DFT results

Compound & Space group & System & Functional & Volume [Å³/atom] & observed \\
\hline
TlMg8Sc15O32 & R-3m & no spin & r2SCAN0 & 11.9 & - \\
BiSb7Te12 & #12 & - & HSE06+D3 & 30.6 & - \\
Rb2Pt(CN)4 & Imma & - & r2SCAN+rVV10 & 20.3 & volume = 21.08 Å³/atom (diffraction) \\
K2HgGeS4 & #121 & - & r2SCAN+rVV10 & 24.1 & - \\
LiSr24Ca7O32 & #160 & - & r²SCAN & 16.4 & - \\
CaLaMgNbO6 & Pc & no spin & r²SCAN & 12.3 & - \\
Sr5Ti2N6 & #2 & - & HSE06 & 17.4 & - \\
Lu2SI2 & #166 & - & r²SCAN & 29.0 & - \\